Simulation summary

SevenNet-0 (machine-learned potential) gives GdLaO3 (gadolinium lanthanum oxide) [P3m1] an arithmetic mean of the Voigt and Reuss shear moduli of 28.60 GPa, an E_Hill of 79.33 GPa, a C11 of 190.7 GPa, a C12 of 124.9 GPa, a C13 of 78.57 GPa and a C33 of 140.6 GPa.

AM05+U predicts that Ag3NbS4 (silver niobium sulfide) [P-43m] has a K_0 of 28 GPa.

PBE+D3(BJ) gives HfSeTe [C2/m] (-0.5% uniaxial strain along [010]) a calculated E_gap of 0.00 eV.

GW (G0W0 from PBE) predicts that cubic CaF2 has a calculated E_gap of 10.39 eV. When it is measured, the band gap is 12.0 eV (approximate value).

DFT (LDA) gives NbRuRhCo intermetallic [Pmmm] (remark: doubtful: it includes the strain energy of another functional's geometry) an E_f of -0.30 eV atom⁻¹.

DFT-HSE06 predicts that GaAl5N6 (gallium aluminum nitride) [P3m1] has a calculated E_gap of 4.83 eV.

DFT-r2SCAN predicts that pyrite-type NiAs2 [Pa-3] has a DOS within ~0.4 eV of E_F of 0.248 states/eV per atom.

DFT-PBEsol predicts that CuInO2 (copper indium oxide) [P6_3/mmc] (on the lattice of CuGaO2) has a low-frequency dielectric constant of 8.5.

DFT-r2SCAN gives V2H (vanadium hydride) [C222] (-1.6% biaxial strain in the (100) plane) an average volume per atom of 9.6 Å³/atom.

DFT-PBEsol predicts that Al4Sb3P [P-43m] (-3% biaxial strain in the (001) plane, other dimensions held) (remark: without LO-TO splitting) has a highest phonon wavenumber at q = 0 (without LO–TO splitting) of 401 cm⁻¹.

DFT-PBEsol predicts that cubic ScN (+1% biaxial strain in the (111) plane) has a softest optical mode frequency at q = 0 (negative if unstable) of 293.1 cm⁻¹.

DFT-PBEsol predicts that delta′-NbN has a DOS within ~0.2 eV of E_F of 0.205 states/eV per atom.

DFT (LDA) gives Ge4SSe3 [Pm] (+1% biaxial strain in the (001) plane) (remark: doubtful) an average electron effective mass of 0.25 m₀.

SevenNet-0 (machine-learned potential) predicts that TaNbC2 (tantalum niobium carbide) [P4/mmm] has an E_f of -0.59 eV atom⁻¹.

SevenNet-l3i5 (machine-learned potential) gives C15 CaPd2 [Fd-3m] (remark: without LO-TO splitting) a highest phonon wavenumber at q = 0 (without LO–TO splitting) of 235 cm⁻¹.

PET-MAD-S 1.6 (machine-learned potential) predicts that In4ScAlN6 [P3m1] has a K_0 of 147 GPa.

DFT-r2SCAN predicts that Co3Ni4Cu3 [P3m1] (+1% biaxial strain in the (0001) plane) has a cell length a of 2.500 Å, a lattice parameter c of 20.30 Å, a crystal density of 9.101 g/cm^3, a mean nearest-neighbour distance of 2.466 Å, a shortest Ni–neighbor distance in the first coordination shell of 2.448 Å and a longest Ni bond length in the first coordination shell of 2.529 Å.

DFT (LDA) gives NaZn2Al2 intermetallic [I4/mmm] a cell length a of 3.903 Å, a lattice parameter c of 11.91 Å, a crystal density of 3.803 g/cm^3 and a mean nearest-neighbour distance of 2.669 Å.

DFT-PBE gives AlSc4N5 (aluminum scandium nitride) [R-3m] a K_0 of 206 GPa.

DFT (LDA) gives a sheet of Cd3ZnI8 (remark: doubtful) an average electron effective mass of 0.42 m₀.

PET-OMat-S (machine-learned potential) predicts that 211 MAX phase Nb2AlC has an arithmetic mean of the Voigt and Reuss shear moduli of 98.68 GPa, an E_Hill of 245.9 GPa, a C11 of 279.0 GPa, a C12 of 73.18 GPa, a C13 of 122.8 GPa and a C33 of 256.5 GPa. When Nb2AlC (P63/mmc) is measured, the shear modulus is 117 GPa (polycrystal, ultrasonic speeds of sound) and the Young's modulus is 286 GPa (polycrystal, ultrasonic speeds of sound).

LAK gives Pb2ZrGeO6 [I4mm] (Amm2 order with 100% unlike pairs) (remark: doubtful: it includes the strain energy of another functional's geometry) an energy relative to the Pmm2 ordering of -7.522 meV per atom.

DFT-PBEsol gives Föppl-structure LiO (+0.75% biaxial strain in the (0001) plane) a cell length a of 3.149 Å, a lattice parameter c of 7.549 Å, a crystal density of 2.350 g/cm^3, a mean nearest-neighbour distance of 1.793 Å, a shortest O–neighbor distance in the first coordination shell of 1.531 Å and a longest O bond length in the first coordination shell of 1.531 Å. Experimentally, unstrained LiO (hexagonal, P63/mmc) has a density of 2.31 g/cm³ (298 K). Experimentally, unstrained LiO (P63/mmc) has a = 3.164, c = 7.724 Å (diffraction).

DFT-PBEsol gives Co2Pt3Al5 intermetallic [Cmmm] a crystal density of 10.54 g/cm^3, a mean nearest-neighbour distance of 2.511 Å, a cell length a of 4.152 Å, a unit-cell edge length b of 20.71 Å, a lattice parameter c of 3.072 Å and a mean bond length between the Pt site and its 8 nearest neighbours of 2.619 Å.